Computed values

We ran r2SCAN on Ag6SeSCl2 in P1 and found that its density-of-states mass of conduction electrons is 0.26 m₀, its effective density of states at the conduction band edge at 300 K is 3.3e+18 per cm³, its energy difference between the first and second conduction bands is 2.01 eV, its effective mass of holes is 1.6 m₀, its mh* (DOS) is 3.4 m₀ and its VB effective density of states at 300 K is 1.5e+20 per cm³.
We ran r2SCAN on Al3BaSi in I4mm, No. 107 and found that its distance between the nearest aluminum and silicon atoms is 2.63 Å and its distance between the nearest barium and aluminum atoms is 3.49 Å.
We ran HSE06 on O5Ti3 in P1, No. 1 and found that its calculated Eg (direct) is 1.41 eV. Measurements on O5Ti3 (C2/m) find a band gap of 0.14 eV.
When KLuPo2 in R-3m is calculated with r2SCAN+rVV10, the energy spacing of the two uppermost valence bands is 0.00 eV.
When InMgNbZn in Pmmm, No. 47 is calculated with r2SCAN, the average QTAIM charge of Mg is 1.53 e, the average QTAIM charge of Nb is 0.12 e, the average QTAIM charge of Zn is -0.77 e and the average QTAIM charge of In is -0.88 e.
We ran r2SCAN+rVV10 on Bi2NpTe6Tl3 in C2/m, No. 12 and found that its hole band mass in a direction inclined at 8° to [001] is 0.57 m₀, its hole effective mass at 8 degrees from the direction perpendicular to the bc plane is 0.91 m₀ and its hole effective mass along the b axis is 1.5 m₀.
We ran r2SCAN on CuAl in Pm-3m (remark: elastically unstable) and found that its stiffness coefficient c11 is 132 GPa, its stiffness coefficient c12 is 136 GPa and its stiffness coefficient c44 is 59.8 GPa.
When Al7Fe5La in Imm2, No. 44 is calculated with r2SCAN, the La 5d projected DOS at the Fermi level (states/eV per La atom) is 0.54, the La 4f projected DOS at the Fermi level (states/eV per La atom) is 0.067, the Fe 3d projected DOS at the Fermi level (states/eV per Fe atom) is 0.78 and the Al 3p projected DOS at the Fermi level (states/eV per Al atom) is 0.21.